We ran DFT (PBEsol) on Ru2RhNi2Al5 (P4mm) and found that its elastic constant C33 is 341.1 GPa, its elastic constant C44 is 118.8 GPa, its Poisson's ratio (Hill average) is 0.268, its longitudinal speed of sound in a polycrystal is 6.817 km/s, its transverse speed of sound in a polycrystal is 3.835 km/s and its elastic Debye temperature is 545.5 K.

When BaYF5 (C2/c) is calculated with DFT (PBEsol), the lattice constant a is 4.393 Å, the lattice constant b is 16.07 Å and the lattice constant c is 5.832 Å.

We ran rev-vdW-DF2 on WV2MoSe8 (Cm) and found that its volume is 20.0 Å³ per atom.

When the (010) surface of Ca2RuSi2 (C2/m) (6.4 Å film) is calculated with DFT (PBEsol), the work function is 3.64 eV.

When Sb6SeTe8 (C2/m) is calculated with HISS, the computed smallest direct gap is 0.488 eV and the hole mass (harmonic mean over directions) is 0.102 m_e.

When Ag2SiS3 (P21/c) is calculated with PBEsol+D3, the computed widest gap near the Fermi level is 1.223 eV and the computed gap between filled and empty levels is 1.223 eV.

We ran MACE-MPA-0 (machine-learned potential) on CrMn2C (Cmcm) and found that its volume is 9.2 Å³ per atom.

When the (100) surface of ScFe4As2 (P42/mnm) (10.4 Å film) is calculated with DFT-LDA, the computed band gap is 0.00 eV.

We ran MS1 on neutral V_Ti in Ti2Ru3IrAl2 (P4/mmm) (32-atom simulation cell) and found that its density of states within about 0.4 eV of the Fermi level is 0.506 states/eV per atom.

We ran hybrid DFT (HSE06) on a neutral V vacancy (site 3 of 4) in ZrTa3V8 (P3m1) (36-atom cell) and found that its density of states within about 0.4 eV of the Fermi level is 0.818 states/eV per atom.

Measurements on IrIn3 (P42/mnm) find a band gap of 0 eV (metallic, no gap). When IrIn3 (Pnma) is calculated with HSEsol, the computed band gap is 0.00 eV.

We ran PET-OMat-S+D3(BJ) (machine-learned potential) on a neutral Nb interstitial in Li7NbO6 (R3) (28-atom cell, from the pure elements) and found that its defect formation energy is 2.77 eV.

When a neutral Hf vacancy in Mg3HfPd4 (I4/mmm) (32-atom cell, from the pure elements) is calculated with MACE-MPA-0 (machine-learned potential), the defect formation energy is 2.16 eV.

When Mg2Nb2O7 (C2/m) is calculated with r2SCAN+rVV10, the hole mass (harmonic mean over directions) is 1.496 m_e.

We ran PET-OMat-S (machine-learned potential) on Ti3Ta2NbGe4 (Amm2) and found that its energy of formation is -0.57 eV per atom.

We ran mBEEF on Ba2Mg4Te5S (C2) (remark: doubtful: it includes the strain energy of another functional's geometry) and found that its energy of mixing from BaMg2S3 and BaMg2Te3 in the Immm structure is 18.83 meV/atom.

When the (0 0 1) face of PtPS (P213) (d_slab = 8.7 Å) is calculated with TM (remark: doubtful: it includes the strain energy of another functional's geometry), the surface energy is 0.55 J/m².

When neutral Se_S in TiPt2S2Se4 (P-3m1) (36-atom simulation cell) is calculated with vdW-DF-C09, the density of states within about 0.4 eV of the Fermi level is 0.288 states/eV per atom.

We ran DFT (PBEsol) on Sc2InS (R-3m) and found that its bulk modulus is 82 GPa.

We ran MS-PBEl on neutral V_Te (next to 2 Hg, 1 Pb and 3 Sn) in Pb2Sn3HgTe6 (P-1) (36-atom cell, μ_i = μ_i(pure element)) (remark: doubtful: it includes the strain energy of another functional's geometry) and found that its defect formation energy is 0.41 eV.

When neutral C_N (next to 2 Nb and 4 Ti) in Ti2Nb2CN3 (P4/mmm) (32-atom simulation cell) is calculated with r2SCAN+D3(BJ)-ATM, the density of states within about 0.4 eV of the Fermi level is 0.397 states/eV per atom.

When InGaAlP3 (Cmc21) is calculated with r2SCAN+D3(BJ), the hole mass (harmonic mean over directions) is 0.341 m_e.

We ran PET-OMat-S (machine-learned potential) on the (1 1 0) face of B2 PtAl (d_slab = 8.6 Å) and found that its surface energy is 0.92 J/m².

In experiments on bulk AgBr (Fm-3m), the band gap is 2.5 eV (powder, UV-vis diffuse reflectance). When the (0 0 1) face of B1 AgBr (d_slab = 14.2 Å) is calculated with HSE06@PBE, the computed band gap is 2.07 eV.